1. K2MnO3 [P-1]: r²SCAN+U calculated minimum direct band gap 2.78 eV
2. Cs2PdSe4 [C2/m]: r²SCAN+rVV10 calculated minimum direct band gap 1.11 eV
3. Ag2CO3 [C2/c]: hybrid DFT (HSE06) calculated minimum direct band gap 2.94 eV
4. CsAg2Br3 [Cmcm]: hybrid DFT (HSE06) calculated minimum direct band gap 3.31 eV
5. RbH2I2 [P-4m2]: hybrid DFT (HSE06) calculated minimum direct band gap 2.39 eV
6. double perovskite cesium sodium indium chloride: hybrid DFT (HSE06) calculated minimum direct band gap 4.58 eV [experimental value: optical gap = 4.9 eV (powder, UV-vis absorption)]
7. Mg2BeN2 [Ibam]: hybrid DFT (HSE06) calculated minimum direct band gap 4.52 eV, ρ 3.13 g/cm³, signed distance to the hull of all other phases (positive above) 160 meV/atom
8. cubic perovskite caesium magnesium chloride [Pm-3m]: r²SCAN0 calculated minimum direct band gap 7.09 eV, ρ 3.38 g/cm³, signed distance to the hull of all other phases (positive above) 26 meV/atom [experimental value: CsMgCl3 (P63/mmc): band gap = 8.5 eV; CsMgCl3 (hexagonal, CsNiCl3 type, P63/mmc): density = 3.07 g/cm³ (single crystal, directly measured density)]
9. K2PtAs2Se6 [P-3]: hybrid DFT (HSE06) calculated minimum direct band gap 1.72 eV
10. Mg2SnGeP4 [I-4]: r²SCANh calculated minimum direct band gap 2.35 eV, ρ 3.23 g/cm³, signed distance to the hull of all other phases (positive above) 6 meV/atom
11. aluminium thiophosphate [P-42c]: hybrid DFT (HSE06) calculated minimum direct band gap 4.13 eV
12. Ti4Se5 [P-1]: DFT (r2SCAN) calculated minimum direct band gap 0.31 eV
13. Cd4ZnFe2O7 [C2/m]: r²SCAN+U calculated minimum direct band gap 0.07 eV
14. HgCdSe2 [P-4m2]: hybrid DFT (HSE06) calculated minimum direct band gap 0.64 eV
15. elpasolite cesium sodium yttrium fluoride: hybrid DFT (HSE06) calculated minimum direct band gap 9.45 eV
16. caesium hexafluorozirconate [P-3m1]: hybrid DFT (HSE06) calculated minimum direct band gap 9.27 eV, ρ 4.23 g/cm³, signed distance to the hull of all other phases (positive above) -51 meV/atom